| Formula | Symmetry | Case | Functional | Remark | Result | expt. |
|---|---|---|---|---|---|---|
| Ba2AlBi5 | I4mm | - | r²SCAN | - | density of states within about 0.2 eV of the Fermi level 0.604 states/eV per atom; shear modulus (Hill average) 11.00 GPa; Young's modulus (Hill average) 29.32 GPa; elastic constant C11 55.82 GPa; elastic constant C12 16.71 GPa; elastic constant C13 23.51 GPa | - |
| C14H14N4O6 | P-1, no. 2 | +2.4% [010] uniaxial strain | rVV10 | - | theoretical smallest direct gap 1.808 eV | - |
| NbLiO3 | R3m, no. 160 | - | HSE | - | theoretical smallest direct gap 5.340 eV; shear modulus (Hill average) 25.89 GPa; Young's modulus (Hill average) 73.06 GPa; elastic constant C11 244.1 GPa; elastic constant C12 124.5 GPa; elastic constant C13 78.09 GPa | NbLiO3 (R3c): smallest direct gap 3.9 eV (single crystal, 298 K, direct transition), shear modulus 68 GPa, Young's modulus 170 GPa |
| TiTa2O6 | C2/m, no. 12 | C2/m configuration, 67% heteroatomic pairs | r²SCAN | - | formation energy -3.07 eV per atom | - |
| Au | I4/mmm | - | DFT-LDA | - | theoretical band gap 0.00 eV | Au (Fm-3m): band gap 0 eV (a metal, no gap) |
| Cu4Ag2Ni | R3m, no. 160 | - | SevenNet-0 (machine-learned potential) | - | formation energy 0.12 eV per atom | - |
| AuCuK2I6 | I4/mmm, no. 139 | - | PET-MAD-S 1.6 (machine-learned potential) | - | formation energy -0.88 eV per atom | - |
| FeNbSb | P63mc, no. 186 | - | r²SCAN | - | theoretical band gap 0.29 eV | FeNbSb (F-43m): band gap 0.51 eV (at an unstated temperature, from high-temperature transport measurements) |
| ScPtCuSn | F-43m | - | DFT-LDA | - | density of states within about 0.2 eV of the Fermi level 0.380 states/eV per atom; mean Fermi velocity 5.235 10⁵ m/s | - |
| Nb4W2Ta3 | P-3m1 | - | LDA (VWN) | doubtful | density of states within about 0.2 eV of the Fermi level 1.022 states/eV per atom | - |
| C19Cr2Fe3O19Sb2 | P-1, no. 2 | -3% [010] uniaxial strain | r²SCAN | doubtful | hole mass (harmonic mean over directions) 3.966 m_e | - |
| AuHf4C2As | P-6m2, no. 187 | - | vdW-DF2 | doubtful: it includes the strain energy of another functional's geometry | formation energy -0.76 eV per atom | - |